[HISS] Sr₂NiAuP₂ (P6̄m2) (remark: without LO-TO splitting): maximum zone-center phonon frequency (no LO-TO splitting) = 287 cm^-1
[HSE] HfZrTa2Ge2 (I4mm): volume = 18 Å³/atom
[rVV10] Hf2Se4Br3Cl (P1): hole conductivity effective mass (directional harmonic mean) = 1.500 m0, shear modulus (VRH average) = 14.48 GPa, Hill-averaged Young's modulus = 36.73 GPa, maximum phonon frequency at Γ (simulation cell) = 292.6 cm^-1, mixing energy relative to HfSe₂Cl₂ and HfSe₂Br₂ in the P1̄ structure = 2.184 meV/atom, Poisson's ratio νH in the Hill approximation = 0.269
[GGA-PBEsol] MgHgZn3Te5 (R3m): calculated direct band gap = 0.462 eV
[r²SCAN] WCo₂ (Fd3̄m), fixed TaCo₂ cell (remark: without LO-TO splitting): maximum zone-center phonon frequency (no LO-TO splitting) = 354 cm^-1
[vdW-DF-cx] HfTeH₂ (R3m): formation energy = -0.6 eV per atom
[RPA@r2SCAN] cesium dichloroiodide (R3̄m): mixing energy relative to CsCl₃ and CsI₃ in the R3̄m structure = -202.8 meV/atom
[LDA] Hf3RuCd2 (P4/mmm): formation energy = -0.3 eV per atom
[r²SCAN] Fe3Ge (Pm-3m), -0.8% biaxial strain in the (001) plane: density of states N(E) averaged over approximately EF ± 0.2 eV = 0.395 states/eV per atom, mean Fermi velocity ⟨vF⟩ = 5.272 10⁵ m/s, spin polarisation of the electronic states near the Fermi level = 8.20 %, maximum site-projected spin moment = 2.739 μ_B, energy difference ΔE with respect to the unstrained lattice = 0.976 meV/atom, avg. in-plane stress (+ = tension) = -1.506 GPa [experiment: unstrained Fe3Ge (Pm-3m): ordered moment 2.2 μB (for Fe, magnetization and Mossbauer spectroscopy)]
[HISS] Ni6Au3Zn2Cu (C2/m) (remark: doubtful: the cell isn't fully relaxed): density of states N(E) averaged over approximately EF ± 0.4 eV = 0.235 states/eV per atom, spin polarisation of the electronic states near the Fermi level = -10.71 %, maximum site-projected spin moment = 1.012 μ_B, mixing energy relative to Ni₂AuZn and Ni₂AuCu in the P4/mmm structure = 9.673 meV/atom
[r²SCAN] In₄Bi₃Se (I4̄2m): formation energy = -0.2 eV per atom
[rev-vdW-DF2] SrAgI₅Br (P1): density of states N(E) averaged over approximately EF ± 0.4 eV = 0.391 states/eV per atom
[r²SCAN] ScZrTi2As2 (I4mm): frequency of the lowest Γ-point optical mode (negative values denote imaginary frequencies) = 132.2 cm^-1
[r2SCAN+rVV10] Au₂RuBr₆ (R3̄), fixed Ag₂RuBr₆ cell: net magnetic moment μ = 0.2 Bohr magnetons per atom
[PET-OMat-S (machine-learned potential)] TlAlPAs (Cm): shear modulus (VRH average) = 29.87 GPa, Hill-averaged Young's modulus = 76.03 GPa, Poisson's ratio νH in the Hill approximation = 0.273, vL (polycrystal) = 4.190 km s⁻¹, aggregate shear-wave velocity VS = 2.343 km s⁻¹, ΘD (elastic) = 263.0 K
[MS1] Pd4CuIn (P3m1) (remark: doubtful: the cells may be in different spin or electronic states, so their differences needn't come from the stated change): density of states N(E) averaged over approximately EF ± 0.2 eV = 1.260 states/eV per atom
[TASK] HfP₂O₆F₂ (P3̄m1) (remark: doubtful): electron effective mass m* = 1.06 m0
[r²SCAN] Cr₂AlB (P6₃/mmc): formation energy = 0.0 eV per atom
[PET-OMat-S (machine-learned potential)] SrAg₂P (I4̄m2): frequency of the lowest Γ-point optical mode (negative values denote imaginary frequencies) = 60.28 cm^-1
[revM11] In3GaN2As2 (Cm), -1% biaxial strain in the (010) plane: calculated direct band gap = 4.394 eV
[OFR2] NbVO₅ (Pmn2₁) (remark: doubtful: it includes the strain energy of another functional's geometry): formation energy = -2.5 eV per atom
[PET-OMat-S (machine-learned potential)] MnFe₂Co₃ (P2/m): formation energy = 0.0 eV per atom
[r²SCAN] Nb6CN2 (P-31m): density of states N(E) averaged over approximately EF ± 0.4 eV = 0.350 states/eV per atom, maximum phonon frequency at Γ (simulation cell) = 641.5 cm^-1, mixing energy relative to Nb₂N and Nb₂C in the P3̄1m structure = -8.282 meV/atom
[HSE12s] ZrCoSi (P4/nmm): density of states N(E) averaged over approximately EF ± 0.4 eV = 0.437 states/eV per atom
[GGA-PBEsol] NiCuAl₂ (R3m): bulk resistivity at room temperature = 9 μΩ cm
[LDA] Sr2LuPO6 (Fm-3m), started as Fm-3m: calculated direct band gap = 4.946 eV
[WC] CuBiW₂O₈ (P1), (001)-plane biaxial strain: +0.5%: calculated band gap Eg = 1.2 eV [experiment: unstrained CuBiW2O8 (P1): band gap 1.97 eV (powder, band-edge photoluminescence)]
[HSE] Cd₃HgZn₂Te₆ (Cm), (100)-plane biaxial strain: +1%: calculated direct band gap = 1.284 eV, energy difference ΔE with respect to the unstrained lattice = 0.986 meV/atom, avg. in-plane stress (+ = tension) = 0.474 GPa
[PBEsol+D3(BJ)] KInCl₂ (R3̄m) (remark: doubtful: it relaxed to a cell whose proportions differ from the given one's by over 8%): elastic stiffness coefficient c44 = -8.77 GPa
[MS-PBEl] CaAl₂TiO₆ (R3): calculated direct band gap = 3.599 eV
[r2SCAN+rVV10] ordered PtSi₀.₇₅Ge₀.₂₅ (Pm): calculated band gap Eg = 0.0 eV
[GGA-PBEsol] Ag₂ScBO₄ (I4̄): frequency of the lowest Γ-point optical mode (negative values denote imaginary frequencies) = 58.34 cm^-1, average high-frequency dielectric constant = 5.234, n_avg (long-wavelength limit, mean over directions) = 2.288